Computed values

Q: What does DFT (r2SCAN) give for La₃Ni₄Sb₄ (Immm)?
A: The shortest Ni–Sb bond length is 2.44 Å and the shortest La–Ni bond length is 3.23 Å.

Task: estimate the r2SCAN+rVV10 result for K₃ZnCl₅ (I4/mcm).
Answer: hole effective mass in the ab plane 5.0 mₑ and hole mass parallel to the c-axis 5.5 mₑ

Q: What does hybrid DFT (HSE06) give for Ce2P3N7 (C2/c)?
A: The calculated band gap Eg is 3.12 eV.

Task: estimate the DFT (r2SCAN) result for Ti₄SiN₂S (P6̄m2).
Answer: plasma frequency 4.42 eV, rms Fermi velocity ⟨v_F²⟩^(1/2) 4.02 ×10⁵ m/s, ρ0λ product 11.6 ×10⁻¹⁶ Ω m², minimum plasma frequency 2.56 eV, highest plasma frequency ωp in any direction 5.11 eV and resistivity–mean free path product along the best axis 8.78 ×10⁻¹⁶ Ω m²

Q: What does r2SCAN+U give for Rb2UI4F2 (C2/m)?
A: The effective density of states for holes at T = 300 K is 4.4e+19 cm⁻³, the separation of the two highest valence bands in the VBM spin channel is 0.20 eV and the energy separation between the spin-up and spin-down valence-band maxima is 0.58 eV.

Q: What does DFT (r2SCAN) give for Hf6AlSn (P4/mmm)?
A: The bare conduction-electron plasma energy Ep is 3.03 eV, the lowest bare plasma energy over all polarisations is 2.61 eV, the lowest plasmon excitation energy is 16.90 eV, the localized surface plasmon resonance quality factor −ε1/ε2 at 633 nm is 0.15, the solar-weighted absorptance of an optically thick sample is 39 % and the light transmittance τv of a 10 nm layer is 23 %.

Task: estimate the r2SCAN+U result for NiP₂O₇ (R3̄).
Answer: Pugh's ratio B/G 1.39, longitudinal sound velocity 7.32 km/s, transverse elastic wave velocity vt 4.44 km/s, average speed of sound 4.90 km/s, characteristic Debye temperature Θ 645 K and κL,min 1.8 W/m-K

Q: What does DFT (r2SCAN) give for Ag₂TiSiO₅ (P4/nmm)?
A: The energy separation between the two highest valence bands is 0.37 eV.

Task: estimate the r2SCAN+U result for β-sodium ferrite.
Answer: net magnetization 0.00 μB per atom
Experimentally, NaFeO2 (R-3m) has a saturation moment per atom of 1.25 μB (in a saturating field, pulsed-field magnetization to 25 T).

Task: estimate the r2SCAN+rVV10 result for C10H10LiNO3 (C2).
Answer: hole eff. mass (b direction) 4.8 mₑ, hole mass mh at 6 degrees from [101] 10 mₑ and hole mass mh at 3 degrees from [101̄] 25 mₑ

Task: estimate the r2SCAN+rVV10 result for CsAgH₂Cl₄ (I222).
Answer: calculated minimum vertical gap between the valence and conduction bands 3.94 eV

Q: What does DFT (r2SCAN) give for Y₂Pd₂Pt₄Si (I4/mmm)?
A: The average partial charge on yttrium by Bader partitioning is 1.88 e, the average partial charge on palladium by Bader partitioning is -0.56 e, the average partial charge on platinum by Bader partitioning is -1.11 e and the average partial charge on silicon by Bader partitioning is 1.76 e.

Task: estimate the DFT (r2SCAN) result for Ti₂CrCu (P4/mmm).
Answer: imaginary part of the interband dielectric function at 0.5 eV 44, imaginary part of the interband dielectric function at 0.75 eV 24, imaginary part of the interband dielectric function at 1 eV 17, imaginary part of the interband dielectric function at 1.25 eV 19, imaginary part of the interband dielectric function at 1.5 eV 21 and imaginary part of the interband dielectric function at 2 eV 22

Q: What does DFT (r2SCAN) give for VGeSi (P3₂12)?
A: The vanadium 3d density of states at the Fermi energy per eV per vanadium atom is 1.12, the germanium 4s density of states at the Fermi energy per eV per germanium atom is 0.012, the germanium 4p density of states at the Fermi energy per eV per germanium atom is 0.071 and the silicon 3p density of states at the Fermi energy per eV per silicon atom is 0.071.

Task: estimate the hybrid DFT (HSE06) result for SrRuO₄ (I4₁/amd).
Answer: maximum absolute site-projected moment within Ru spheres 0.82 μB and maximum absolute site-projected moment within O spheres 0.17 μB

Task: estimate the DFT (r2SCAN) result for La₂NiN (Cmcm).
Answer: occupation n_5d per La atom 1.9, mean energy of the filled lanthanum 5d states measured from the Fermi level -2.28 eV, occupation n_4f per La atom 0.2, mean energy of the filled lanthanum 4f states measured from the Fermi level -2.10 eV, occupation n_3d per Ni atom 8.9 and mean energy of the filled nickel 3d states measured from the Fermi level -1.95 eV

Task: estimate the DFT (r2SCAN) result for CrZn₅ (Cmmm).
Answer: single-crystal elastic constant C11 129 GPa, single-crystal elastic constant C12 76.3 GPa, single-crystal elastic constant C13 71.7 GPa, single-crystal elastic constant C22 135 GPa, single-crystal elastic constant C23 67.8 GPa and single-crystal elastic constant C33 146 GPa

Task: estimate the DFT (r2SCAN) result for LiAc₂HS₃ (Immm).
Answer: hull distance 50 meV atom⁻¹, cohesive energy (E_coh) 4.81 eV/atom, mass density 6.17 g/cc and ΔHf (incl. SOC) -1.971 eV/atom

Q: What does DFT (r2SCAN) give for Ba₂AgAu₃Ge₄ (P4̄m2)?
A: The density of states at the Fermi level is 0.40 per eV per atom.

Task: estimate the hybrid DFT (HSE06) result for Ta₃SeI₄Br₃ (P3m1).
Answer: calculated minimum vertical gap between the valence and conduction bands 1.49 eV, calculated fundamental gap including spin–orbit effects 1.46 eV and calculated minimum vertical band gap in the presence of SOC 1.49 eV

Task: estimate the DFT (r2SCAN) result for La₃Rh₈In (R3m).
Answer: plasma frequency 3.01 eV, rms Fermi velocity ⟨v_F²⟩^(1/2) 2.56 ×10⁵ m/s, ρ0λ product 16.1 ×10⁻¹⁶ Ω m², minimum plasma frequency 2.57 eV, highest plasma frequency ωp in any direction 3.21 eV and resistivity–mean free path product along the best axis 14.5 ×10⁻¹⁶ Ω m²

Q: What does DFT (r2SCAN) give for CaIrSb (Pnma)?
A: The Fermi-level DOS including spin-orbit effects is 0.50 per eV per atom.

Task: estimate the r2SCAN+U result for CsKPuBr₆ (Cc).
Answer: shortest Pu–Br bond length 2.76 Å, shortest K–Br bond length 3.47 Å and shortest Cs–Br bond length 3.64 Å

Q: What does r2SCAN+rVV10 give for Tm₂GeI₂ (R3̄m)?
A: The hole effective mass in the ab plane is 0.56 mₑ and the hole mass parallel to the c-axis is 9.3 mₑ.